{"formula": "TiO2-II", "expt.": "TiO2 (P42/mnm): volume = 10.39 Å³/atom (300 K, diffraction)", "xc": "PBEsol", "cell volume per atom [A^3/atom]": 10.2}
{"formula": "LuRh3B", "sg": "Pm-3m", "expt.": "volume = 14.16 Å³/atom (diffraction)", "xc": "SevenNet-l3i5 (machine-learned potential)", "cell volume per atom [A^3/atom]": 14.6}
{"formula": "hexagonal Pd3Ti3GeSi2", "sg": "P-62m, #189", "case": "at 12 GPa", "xc": "PBEsol", "cell volume per atom [A^3/atom]": 14.0}
{"formula": "tetragonal Cu2BaO2", "sg": "I4_1/amd, #141", "expt.": "volume = 16.48 Å³/atom (diffraction)", "xc": "PET-OMAD-S (machine-learned potential)", "cell volume per atom [A^3/atom]": 16.1}
{"formula": "rhombohedral WTaSi2", "sg": "R-3m, #166", "xc": "PET-OMAD-S (machine-learned potential)", "remark": "doubtful: it relaxed to a cell whose proportions differ from the given one's by over 8%", "cell volume per atom [A^3/atom]": 15.9}
{"formula": "hexagonal Al2PBr", "sg": "P-6m2, #187", "case": "at 2 GPa", "xc": "rev-vdW-DF2", "cell volume per atom [A^3/atom]": 24.4}
{"formula": "tetragonal Cu3Pt2Co3", "sg": "P4mm, #99", "case": "-2% biaxial strain in the (001) plane", "xc": "PBEsol", "cell volume per atom [A^3/atom]": 11.9}
{"formula": "monoclinic Zn6S2Se3Te", "sg": "Cm, #8", "xc": "PBEsol", "cell volume per atom [A^3/atom]": 22.1}
{"formula": "orthorhombic ordered Ta0.5Nb0.5MoAl6", "sg": "Pmmm, #47", "case": "+3% biaxial strain in the (001) plane", "xc": "r²SCAN", "cell volume per atom [A^3/atom]": 16.0}
{"formula": "rhombohedral In5Sb4Bi", "sg": "R3m, #160", "case": "+0.8% biaxial strain in the (0001) plane", "xc": "PBEsol", "cell volume per atom [A^3/atom]": 35.7}
{"formula": "HfZrCN", "sg": "R3m", "xc": "SevenNet-0 (machine-learned potential)", "cell volume per atom [A^3/atom]": 12.5}
{"formula": "hexagonal AlBAs2", "sg": "P-6m2, #187", "xc": "vdW-DF-cx", "cell volume per atom [A^3/atom]": 25.9}